Formula & Symmetry & Method & Incompressibility [GPa] & experiment \\
\hline
RbSmGeSe4 & P2_12_12_1, no. 19 & r2SCAN+rVV10 & 24 & - \\
TaAl3 & C2/m & r2SCAN meta-GGA & 116 & - \\
tetragonal CsPb2Cl5 & I4/mcm, no. 140 & r2SCAN+rVV10 & 21 & bulk modulus = 13.1 GPa (tetragonal layered, single crystal, 300 K, high-pressure single-crystal X-ray diffraction) \\
Y6Al3O2 & I4/mmm & r2SCAN+rVV10 & 71 & - \\